DFT results

According to DFT (PBEsol), Hf2TiCN2 (space group Imm2) has a phonon-limited resistivity at 300 K of 15 μΩ cm.
At the DFT (PBEsol) level, Sc2GeTe (space group No. 194) shows a phonon-limited resistivity at 300 K of 22 μΩ cm.
According to DFT (r2SCAN), Ti4GaC2Se (space group No. 187) has a phonon-limited resistivity at 300 K of 20 μΩ cm.
According to DFT (r2SCAN), Ti3Si (space group No. 59) has a phonon-limited resistivity at 300 K of 68 μΩ cm.
According to DFT (r2SCAN), RuPdGa2 (space group No. 225) has a phonon-limited resistivity at 300 K of 15 μΩ cm.
At the DFT (r2SCAN) level, YCuZn (space group No. 63) (lattice parameters set to YPdZn values) shows a phonon-limited resistivity at 300 K of 33 μΩ cm.
According to DFT (PBEsol), ZrMo2N (space group No. 129) has a phonon-limited resistivity at 300 K of 25 μΩ cm.
At the DFT (r2SCAN) level, Zr2InAl (space group P4/mmm) shows a phonon-limited resistivity at 300 K of 21 μΩ cm.
At the DFT (r2SCAN) level, Ta4ZrVN6 (space group P-6) (on the lattice of Ta4NbVN6) shows a phonon-limited resistivity at 300 K of 23 μΩ cm.
According to DFT (PBEsol), MoGaSb (space group No. 107) (remark: doubtful) has a phonon-limited resistivity at 300 K of 41 μΩ cm.
According to DFT (r2SCAN), InCuSb (space group No. 216) (remark: doubtful: two programs disagree under PBEsol) has a phonon-limited resistivity at 300 K of 13 μΩ cm.
According to DFT (PBEsol), HfZr3CN3 (space group No. 221) has a phonon-limited resistivity at 300 K of 13 μΩ cm.
At the DFT (r2SCAN) level, CaPtGaAl2 (space group No. 107) shows a phonon-limited resistivity at 300 K of 12 μΩ cm.
According to DFT (PBEsol), Ba2InO4 (space group No. 139) (remark: doubtful) has a phonon-limited resistivity at 300 K of 109 μΩ cm.
According to DFT (PBEsol), Zr4SiC2P (space group No. 187) has a phonon-limited resistivity at 300 K of 39 μΩ cm.
At the DFT (r2SCAN) level, TaNiCu (space group No. 187) shows a phonon-limited resistivity at 300 K of 28 μΩ cm.
According to DFT (PBEsol), TaZnGaAl (space group No. 119) has a phonon-limited resistivity at 300 K of 15 μΩ cm.
At the DFT (PBEsol) level, Ti3MoRh2 (space group P4/mmm) shows a phonon-limited resistivity at 300 K of 29 μΩ cm.
According to DFT (PBEsol), LuAuGe (space group No. 186) (+1% uniaxial deformation along [1-100]) (remark: doubtful) has a phonon-limited resistivity at 300 K of 67 μΩ cm. When unstrained LuAuGe (P63mc) is measured, the resistivity is 90 μΩ cm (polycrystal, 300 K).
At the DFT (r2SCAN) level, TaNb2W2Mo (space group No. 38) shows a phonon-limited resistivity at 300 K of 7 μΩ cm.
At the DFT (PBEsol) level, TiTa2Ru (space group No. 71) shows a phonon-limited resistivity at 300 K of 10 μΩ cm.
According to DFT (r2SCAN), PdAuAgIn (space group Pmmm) has a phonon-limited resistivity at 300 K of 9 μΩ cm.
According to DFT (PBEsol), LaCuO3 (space group R-3c) (-1.2% uniaxial strain along [0001]) has a phonon-limited resistivity at 300 K of 26 μΩ cm.
At the DFT (r2SCAN) level, MgNbCu4 (space group No. 216) shows a phonon-limited resistivity at 300 K of 44 μΩ cm.